Within revPBE+D3, scheelite LiLuF4 is found to have an isotropic shear modulus of 33.6 GPa, an isotropic Young's modulus of 88.6 GPa, an isotropic Poisson's ratio of 0.320, an elastic constant C11 of 126 GPa, an elastic constant C12 of 51.5 GPa and an elastic constant C13 of 57.9 GPa.

jacobsite (MnFe2O4) was studied in DFT (r2SCAN), where its isotropic shear modulus equals 62.0 GPa, its isotropic Young's modulus equals 166 GPa, its isotropic Poisson's ratio equals 0.338, its elastic constant C11 equals 226 GPa, its elastic constant C12 equals 144 GPa and its elastic constant C13 equals 144 GPa.

Within hybrid DFT (HSE06), rock-salt NaBr in Fm-3m is found to have an isotropic shear modulus of 12.1 GPa, an isotropic Young's modulus of 30.3 GPa, an isotropic Poisson's ratio of 0.252, an elastic constant C11 of 40.9 GPa, an elastic constant C12 of 10.1 GPa and an elastic constant C13 of 10.1 GPa. Experiment gives NaBr (Fm-3m) a shear modulus of 11 GPa (cubic, 293 K, polycrystal average from single-crystal data), a Young's modulus of 29 GPa, a Poisson's ratio of 0.254 (rock salt, 300 K, Hill average of single-crystal elastic constants, ultrasonic pulse), a C11 of 38.7 GPa (rock-salt, single crystal, 293 K) and a C12 of 10.13 GPa (single crystal, 298 K).

Within r²SCAN+rVV10, MnP-type CrAs is found to have an isotropic shear modulus of 69.2 GPa, an isotropic Young's modulus of 171 GPa, an isotropic Poisson's ratio of 0.234, an elastic constant C11 of 187 GPa, an elastic constant C12 of 73.8 GPa and an elastic constant C13 of 73.2 GPa.

LiAlSi2O6 in C2/c was studied in vdW-DF3-opt2, where its isotropic shear modulus equals 79.5 GPa, its isotropic Young's modulus equals 200 GPa, its isotropic Poisson's ratio equals 0.262, its elastic constant C11 equals 216 GPa, its elastic constant C12 equals 93.3 GPa and its elastic constant C13 equals 104 GPa. In the lab, it shows a shear modulus of 72 GPa (spodumene, single crystal, 298 K, isotropic average) and a Poisson's ratio of 0.26 (spodumene, isotropic Voigt-Reuss-Hill average from single-crystal elastic constants). In the lab, LiAlSi2O6 (keatite type, P41212) shows a Young's modulus of 118 GPa (ceramic).

fluorite-type AuIn2 was studied in PBE+D3, where its isotropic shear modulus equals 19.8 GPa, its isotropic Young's modulus equals 53.8 GPa, its isotropic Poisson's ratio equals 0.357, its elastic constant C11 equals 86.0 GPa, its elastic constant C12 equals 50.7 GPa and its elastic constant C13 equals 50.7 GPa.

Within BLYP, B1 LiF is found to have an isotropic shear modulus of 43.5 GPa, an isotropic Young's modulus of 107 GPa, an isotropic Poisson's ratio of 0.231, an elastic constant C11 of 102 GPa, an elastic constant C12 of 48.7 GPa and an elastic constant C13 of 48.7 GPa. Experiment gives LiF (Fm-3m) a shear modulus of 45 GPa, a Young's modulus of 91 GPa, a Poisson's ratio of 0.225, a C11 of 111.2 GPa (single crystal, 300 K) and a C12 of 42 GPa (rock-salt, single crystal, 293 K).

Within RPBE, antifluorite Na2S in Fm-3m is found to have an isotropic shear modulus of 17.1 GPa, an isotropic Young's modulus of 41.8 GPa, an isotropic Poisson's ratio of 0.225, an elastic constant C11 of 50.1 GPa, an elastic constant C12 of 13.0 GPa and an elastic constant C13 of 13.0 GPa. As measured, it has a C11 of 81.4 GPa (antifluorite) and a C12 of 33.4 GPa (antifluorite).

Ni2SiO4 spinel was studied in revPBE, where its isotropic shear modulus equals 83.7 GPa, its isotropic Young's modulus equals 218 GPa, its isotropic Poisson's ratio equals 0.303, its elastic constant C11 equals 298 GPa, its elastic constant C12 equals 128 GPa and its elastic constant C13 equals 128 GPa. In the lab, it shows a shear modulus of 106 GPa (spinel, single crystal, 298 K), a C11 of 366 GPa (single crystal, 293 K, Brillouin spectroscopy) and a C12 of 155 GPa (single crystal, 293 K, Brillouin spectroscopy). In the lab, Ni2SiO4 (olivine, Pnma) shows a Poisson's ratio of 0.29 (single crystal, 298 K, Hill average of single-crystal constants, Brillouin scattering).

sodalite-type Ca4Al6WO16 in I-43m was studied in revPBE, where its isotropic shear modulus equals 34.7 GPa, its isotropic Young's modulus equals 90.7 GPa, its isotropic Poisson's ratio equals 0.305, its elastic constant C11 equals 103 GPa, its elastic constant C12 equals 64.5 GPa and its elastic constant C13 equals 64.5 GPa.

Within hybrid DFT (HSE06), NdB6 in Pm-3m is found to have an isotropic shear modulus of 116 GPa, an isotropic Young's modulus of 287 GPa, an isotropic Poisson's ratio of 0.239, an elastic constant C11 of 490 GPa, an elastic constant C12 of 29.6 GPa and an elastic constant C13 of 29.6 GPa. Measurements on it find a C11 of 469 GPa (single crystal, 200 K, ultrasonic) and a C12 of 73 GPa (single crystal, 200 K, ultrasonic).

Within revPBE+D3, scheelite-type CaMoO4 is found to have an isotropic shear modulus of 37.5 GPa, an isotropic Young's modulus of 96.6 GPa, an isotropic Poisson's ratio of 0.287, an elastic constant C11 of 137 GPa, an elastic constant C12 of 56.6 GPa and an elastic constant C13 of 45.6 GPa. As measured, it has a shear modulus of 39.9 GPa (powellite, single crystal, 298 K, isotropic average), a Young's modulus of 103 GPa, a Poisson's ratio of 0.286 (tetragonal, single crystal, 298 K, Hill average of single-crystal constants, adiabatic, ultrasonic pulse), a C11 of 144.7 GPa (single crystal), a C12 of 66.4 GPa (tetragonal, single crystal, 298 K) and a C13 of 46.6 GPa (tetragonal, single crystal, 298 K).

Within r²SCAN0, KF in Fm-3m is found to have an isotropic shear modulus of 18.8 GPa, an isotropic Young's modulus of 48.1 GPa, an isotropic Poisson's ratio of 0.281, an elastic constant C11 of 79.5 GPa, an elastic constant C12 of 15.0 GPa and an elastic constant C13 of 15.0 GPa. Experiment gives it a shear modulus of 16.4 GPa, a Young's modulus of 42.58 GPa (NaCl structure, polycrystal, 298 K, Voigt-Reuss-Hill average of single-crystal constants, from single-crystal elastic constants), a Poisson's ratio of 0.274 (298 K), a C11 of 65.8 GPa (rock salt, single crystal) and a C12 of 14.6 GPa (single crystal, 300 K).

Within optB86b-vdW, orthorhombic LaGaO3 in Pnma is found to have an isotropic shear modulus of 80.7 GPa, an isotropic Young's modulus of 208 GPa, an isotropic Poisson's ratio of 0.288, an elastic constant C11 of 251 GPa, an elastic constant C12 of 103 GPa and an elastic constant C13 of 104 GPa.

EuIrGe3 in I4mm was studied in DFT (PBE), where its isotropic shear modulus equals 42.1 GPa, its isotropic Young's modulus equals 110 GPa, its isotropic Poisson's ratio equals 0.303, its elastic constant C11 equals 160 GPa, its elastic constant C12 equals 46.9 GPa and its elastic constant C13 equals 66.2 GPa.

rhombohedral perovskite PrAlO3 was studied in vdW-DF2, where its isotropic shear modulus equals 111 GPa, its isotropic Young's modulus equals 274 GPa, its isotropic Poisson's ratio equals 0.237, its elastic constant C11 equals 330 GPa, its elastic constant C12 equals 109 GPa and its elastic constant C13 equals 78.4 GPa.

Ba4Ru3O10 in Cmce was studied in HSE06+D3, where its isotropic shear modulus equals 55.2 GPa, its isotropic Young's modulus equals 143 GPa, its isotropic Poisson's ratio equals 0.298, its elastic constant C11 equals 202 GPa, its elastic constant C12 equals 80.5 GPa and its elastic constant C13 equals 74.1 GPa.

corundum-type Ti2O3 was studied in LAK, where its isotropic shear modulus equals 87.3 GPa, its isotropic Young's modulus equals 229 GPa, its isotropic Poisson's ratio equals 0.314, its elastic constant C11 equals 330 GPa, its elastic constant C12 equals 131 GPa and its elastic constant C13 equals 166 GPa. When Ti2O3 (R-3c) is measured, the shear modulus is 93.92 GPa (α-Al2O3 type, 300 K, Hill average of single-crystal constants, ultrasonic pulse) and the Poisson's ratio is 0.303 (α-Al2O3 type, 300 K, Hill average of single-crystal constants, ultrasonic pulse).

Within BLYP, hcp Er is found to have an isotropic shear modulus of 27.0 GPa, an isotropic Young's modulus of 67.0 GPa, an isotropic Poisson's ratio of 0.238, an elastic constant C11 of 78.0 GPa, an elastic constant C12 of 24.3 GPa and an elastic constant C13 of 24.0 GPa. In the lab, it shows a shear modulus of 29.8 GPa (hcp), a Young's modulus of 73.4 GPa (hcp), a Poisson's ratio of 0.238 (derived from other measured elastic data), a C11 of 86.34 GPa (hexagonal, single crystal, 298 K), a C12 of 29.29 GPa (hcp, 300 K) and a C13 of 22.7 GPa (hcp, single crystal, 298 K, adiabatic).

Within revPBE, rock salt SmS (4f electrons in the valence) is found to have an isotropic shear modulus of 37.8 GPa, an isotropic Young's modulus of 90.2 GPa, an isotropic Poisson's ratio of 0.193, an elastic constant C11 of 125 GPa, an elastic constant C13 of 11.0 GPa and an elastic constant C33 of 125 GPa. In experiments on it, the shear modulus is 36.5 GPa (NaCl type, polycrystal), the Young's modulus is 83 GPa (piezoelectric ultrasonic composite oscillator), the Poisson's ratio is 0.208 (NaCl type, polycrystal) and the C11 is 120 GPa (cubic).

wurtzite AgI was studied in DFT (PBEsol), where its isotropic shear modulus equals 6.48 GPa, its isotropic Young's modulus equals 18.3 GPa, its isotropic Poisson's ratio equals 0.410, its elastic constant C11 equals 43.0 GPa, its elastic constant C12 equals 30.6 GPa and its elastic constant C13 equals 27.6 GPa. Experiment gives it a shear modulus of 4.4 GPa (β), a Young's modulus of 12 GPa (β), a Poisson's ratio of 0.4 (β), a C11 of 29.3 GPa (β, single crystal, 298 K, constant electric field), a C12 of 21.3 GPa (295 K) and a C13 of 19.6 GPa (wurtzite, 298 K).

Within MS2, NaI in Fm-3m is found to have an isotropic shear modulus of 9.78 GPa, an isotropic Young's modulus of 24.5 GPa, an isotropic Poisson's ratio of 0.250, an elastic constant C11 of 33.3 GPa, an elastic constant C12 of 7.8 GPa and an elastic constant C13 of 7.8 GPa. In experiments on it, the shear modulus is 8.5 GPa (cubic, polycrystal, 293 K), the Young's modulus is 22 GPa, the Poisson's ratio is 0.271 (rock salt, single crystal, 295 K, Hill average of single-crystal constants, ultrasonic pulse), the C11 is 30.25 GPa and the C12 is 8.8 GPa (NaCl structure, single crystal, 298 K, adiabatic, ultrasonic).

Within MS2, CuSiO3·H2O dioptase is found to have an isotropic shear modulus of 42.8 GPa, an isotropic Young's modulus of 112 GPa, an isotropic Poisson's ratio of 0.308, an elastic constant C11 of 156 GPa, an elastic constant C12 of 72.3 GPa and an elastic constant C13 of 62.2 GPa.

Within BLYP, zircon-type HoVO4 is found to have an isotropic shear modulus of 50.3 GPa, an isotropic Young's modulus of 133 GPa, an isotropic Poisson's ratio of 0.322, an elastic constant C11 of 223 GPa, an elastic constant C12 of 42.2 GPa and an elastic constant C13 of 80.2 GPa. When it is measured, the C11 is 246.4 GPa.

monoclinic Ga2O3 was studied in DFT-LDA, where its isotropic shear modulus equals 77.6 GPa, its isotropic Young's modulus equals 204 GPa, its isotropic Poisson's ratio equals 0.315, its elastic constant C11 equals 240 GPa, its elastic constant C12 equals 125 GPa and its elastic constant C13 equals 143 GPa. Measurements on it find a shear modulus of 88 GPa (β, 298 K, Voigt average of measured single-crystal stiffnesses), a Young's modulus of 228 GPa (β, 298 K, Voigt average of measured single-crystal stiffnesses) and a Poisson's ratio of 0.31 (single crystal, resonant ultrasound spectroscopy).

Within DFT (r2SCAN), γ-CuBr in F-43m is found to have an isotropic shear modulus of 11.4 GPa, an isotropic Young's modulus of 31.8 GPa, an isotropic Poisson's ratio of 0.393, an elastic constant C11 of 57.9 GPa, an elastic constant C12 of 45.4 GPa and an elastic constant C13 of 45.4 GPa. In the lab, it shows a C11 of 43.5 GPa and a C12 of 34.9 GPa.

Within B3LYP, LiCaAlF6 in P-31c is found to have an isotropic shear modulus of 37.6 GPa, an isotropic Young's modulus of 95.5 GPa, an isotropic Poisson's ratio of 0.270, an elastic constant C11 of 117 GPa, an elastic constant C12 of 41.6 GPa and an elastic constant C13 of 49.2 GPa. Experiment gives LiCaAlF6 (P-31c) a Young's modulus of 96 GPa.

Within RPBE, fluorite-type SrCl2 is found to have an isotropic shear modulus of 10.9 GPa, an isotropic Young's modulus of 29.1 GPa, an isotropic Poisson's ratio of 0.329, an elastic constant C11 of 59.3 GPa, an elastic constant C12 of 12.8 GPa and an elastic constant C13 of 12.8 GPa. Experiment gives it a shear modulus of 14.41 GPa (fluorite, 298 K, Hill average of single-crystal constants, Brillouin scattering elastic constants), a Poisson's ratio of 0.292, a C11 of 70.2 GPa (195 K, ultrasonic pulse echo) and a C12 of 16.4 GPa.

Within BLYP, Sr(NO3)2 in Pa-3 is found to have an isotropic shear modulus of 8.32 GPa, an isotropic Young's modulus of 22.4 GPa, an isotropic Poisson's ratio of 0.348, an elastic constant C11 of 32.4 GPa, an elastic constant C12 of 20.6 GPa and an elastic constant C13 of 20.6 GPa. In the lab, Sr(NO3)2 (Pa-3) shows a shear modulus of 11.5 GPa (293 K, Hill average of single-crystal elastic constants), a Young's modulus of 30.9 GPa (293 K, Hill average of single-crystal elastic constants), a Poisson's ratio of 0.347 (293 K, Hill average of single-crystal elastic constants), a C11 of 42.55 GPa (cubic, single crystal, 293 K) and a C12 of 29.21 GPa (293 K, ultrasonic).

Ca3Cr2Si3O12 in Ia-3d was studied in BLYP, where its isotropic shear modulus equals 83.8 GPa, its isotropic Young's modulus equals 209 GPa, its isotropic Poisson's ratio equals 0.246, its elastic constant C11 equals 265 GPa, its elastic constant C12 equals 72.9 GPa and its elastic constant C13 equals 72.9 GPa. Experimentally, it has a shear modulus of 92 GPa (uvarovite, garnet, single crystal, 298 K), a C11 of 304 GPa (uvarovite, garnet, single crystal, 298 K) and a C12 of 91 GPa (uvarovite, garnet, single crystal, 298 K).

rock-salt HfN in Fm-3m was studied in r²SCAN+D4, where its isotropic shear modulus equals 168 GPa, its isotropic Young's modulus equals 421 GPa, its isotropic Poisson's ratio equals 0.255, its elastic constant C11 equals 621 GPa, its elastic constant C12 equals 119 GPa and its elastic constant C13 equals 119 GPa. Experiment gives it a shear modulus of 174 GPa (rock salt), a Young's modulus of 420 GPa (ceramic, 298 K, stoichiometric, porosity unknown), a Poisson's ratio of 0.25 (cubic), a C11 of 679 GPa (295 K, neutron scattering) and a C12 of 119 GPa (295 K, neutron scattering).

PbBi2S4 in Pnma was studied in revPBE+D3, where its isotropic shear modulus equals 29.8 GPa, its isotropic Young's modulus equals 76.3 GPa, its isotropic Poisson's ratio equals 0.282, its elastic constant C11 equals 94.1 GPa, its elastic constant C12 equals 38.3 GPa and its elastic constant C13 equals 36.5 GPa.